Computed values

When Ni6O5(OH)2 (space group No. 166) is calculated with the RPA on the spins' coupling (on r2SCAN+U's orbitals), the RPA energy gain of ferromagnetic over antiparallel alignment is -93 meV per magnetic atom. We ran r²SCAN on AlGe3N5 (space group No. 12) and found that its formation energy from the elements is -0.44 eV per atom. We ran GGA-PBEsol on Fe3Ni2 (space group No. 12) and found that its formation energy from the elements is 0.04 eV per atom. We ran r²SCAN on Ca3RuCu2 (space group No. 62) and found that its mean atomic volume is 23.8 Å^3/atom. We ran r²SCAN on FeCoNi2B2 (space group No. 42) (remark: the magnetic order is undecided) and found that its energy of the lowest non-ferromagnetic order relative to the ferromagnetic state is 4 meV per magnetic atom. We ran r²SCAN on MgVCrCuZnSn (space group Cmcm) and found that its theoretical density is 6.35 g/cm3, its energy relative to competing phases is 145 meV/atom, its cohesive energy E_c is 3.09 eV per atom and its density of states at the Fermi level is 0.39 per eV per atom. When Cs2SrFeI5F (space group No. 8) is calculated with r2SCAN+U, the formation energy from the elements is -1.72 eV per atom. We ran r²SCAN on Sr2MgIn2N4 (space group No. 8) and found that its theoretical density is 5.50 g/cm3, its energy relative to competing phases is 55 meV/atom, its cohesive energy E_c is 3.82 eV per atom and its density of states at the Fermi level is 0.06 per eV per atom. We ran r2SCAN+rVV10 on CoPt2IrTe6 (space group No. 2) and found that its formation energy from the elements is -0.24 eV per atom. When Pt2TeSe4 (space group P-1) is calculated with r2SCAN+rVV10, the theoretical density is 8.20 g/cm3, the energy relative to competing phases is 23 meV/atom and the cohesive energy E_c is 4.01 eV per atom. We ran r²SCAN on MgS (space group No. 176) and found that its mean atomic volume is 24.5 Å^3/atom. Experimentally, MgS (Fm-3m) has a volume of 17.61 Å³/atom (diffraction). We ran r2SCAN+U on BaMnO2 (space group P3121) and found that its largest atom-resolved magnetic moment is 3.81 μ_B, its magnetization is 0.00 T and its energy of the lowest non-ferromagnetic order relative to the ferromagnetic state is -86 meV per magnetic atom.